| Formula | Space group | System | Functional | Remark | Result | measured |
|---|---|---|---|---|---|---|
| Ni$_3$ZnN | Pm-3m | - | revPBE | doubtful: it includes the strain energy of another functional's geometry | formation energy -0.19 eV/atom | - |
| ScAlO$_3$ | R3c | - | WC | - | orientationally averaged effective hole mass (harmonic average) 1.071 m_0 | - |
| InCuO | Cmme | pressure: 6 GPa | PET-MAD-S 1.6 (machine-learned potential) | - | cell volume per atom 14.5 Å3/atom | - |
| NiAs-type MoN | P63/mmc | +1.5% biaxial strain in the (0001) plane | LDA | - | N(E) within ~0.2 eV of E$_F$ 0.457 states/eV per atom; average Fermi velocity 6.974 10⁵ m/s | - |
| HfWN2 | P4/mmm | - | PBEsol | - | N(E) within ~0.2 eV of E$_F$ 0.502 states/eV per atom; average Fermi velocity 6.196 10⁵ m/s | - |
| chalcopyrite AgInSe2 | I-42d | -1% biaxial strain in the (001) plane | PET-OMat-S (machine-learned potential) | - | cell volume per atom 28.8 Å3/atom | unstrained AgInSe2 (I-42d): volume 27.00 Å³/atom (diffraction) |
| Li$_4$SbVO$_6$ | C2 | - | PBE | doubtful | max. atomic spin moment m$_s$ 1.748 Bohr magnetons | - |
| Au2CuSn3 | Cmc21 | - | PET-OMAD-S (machine-learned potential) | without LO-TO splitting | maximum zone-center phonon frequency (no LO-TO splitting) 196 1/cm | - |
| Ga$_2$AlN$_3$ | Cmc2$_1$ | - | PBEsol | - | maximum first-shell bond length around aluminum 1.898 Å | - |
| Ag5Au3Sb4 | Pmm2 | - | PBEsol | - | cell volume per atom 19.7 Å3/atom | - |
| GaIn$_3$Sb$_4$ | Amm2 | uniaxial strain ∥ [010]: +3.6%, transverse dimensions constant | PBEsol | - | average distance from each atom to its closest neighbor 2.778 Å; shortest Sb nearest-neighbour distance 2.733 Å; maximum first-shell bond length around antimony 2.884 Å | - |
| CuVS2 | P-3m1 | - | MACE-MPA-0 (machine-learned potential) | not the ground state | formation energy -0.55 eV/atom | - |
| hexagonal La$_2$O$_2$S | - | - | HSE06@PBE | - | calculated energy gap 4.27 eV | - |
| Ge$_5$Sn | I-4m2 | - | PBE | - | cell volume per atom 25.9 Å3/atom | - |
| V$_2$NbN$_3$ | P-6 | - | r2SCAN | - | N(E) within ~0.2 eV of E$_F$ 0.263 states/eV per atom | - |
| La$_2$AsO$_2$ | I4/mmm | - | MACE-MPA-0 (machine-learned potential) | - | G$_{Hill}$ 36.32 GPa; VRH-averaged elastic modulus E 96.74 GPa; C$_{11}$ 167.2 GPa; C$_{12}$ 88.39 GPa; C$_{13}$ 64.70 GPa; C$_{33}$ 117.3 GPa | - |
| GeTeO$_4$ | Cmmm | - | PBE | without LO-TO splitting | maximum zone-center phonon frequency (no LO-TO splitting) 651 1/cm | - |
| RuNiGe$_2$ | Pmn2$_1$ | under biaxial strain of -3% in the (010) plane, other dimensions fixed | PET-OMat-S+D3(BJ) (machine-learned potential) | - | strain energy 29.28 meV per atom; mean in-plane stress (negative in compression) -12.12 GPa | - |
| AgAlO$_2$ | R-3m | - | PBEsol | - | calculated energy gap 1.03 eV | optical gap 3.6 eV (powder, diffuse reflectance) |
| ZrTi$_3$Si$_2$Ge$_2$ | Pm | (010) biaxial strain, ε = +1.6% | PBE | - | N(E) within ~0.2 eV of E$_F$ 0.453 states/eV per atom; strain energy 6.110 meV per atom; mean in-plane stress (negative in compression) 3.694 GPa | - |
| SnSi$_3$ | P-4m2 | - | PBEsol | - | cell volume per atom 23.2 Å3/atom | - |
| cubic ZrO2 | Fm-3m | at 2.5 GPa | PBE | without LO-TO splitting | maximum zone-center phonon frequency (no LO-TO splitting) 557 1/cm | ZrO2 (monoclinic, P21/c) at ambient pressure: highest zone-centre phonon 753 cm⁻¹ (powder, Raman spectroscopy) |
| LaYNb$_2$O$_8$ | C2 | - | LDA | doubtful: it includes the strain energy of another functional's geometry | formation energy -3.46 eV/atom | - |
| Ti$_2$Sn$_2$S$_7$Se | - | free-standing 2D crystal, uniaxially strained by +3.2% along a shortest lattice vector, transverse dimensions unchanged | PBEsol | - | electron work function 6.13 eV | - |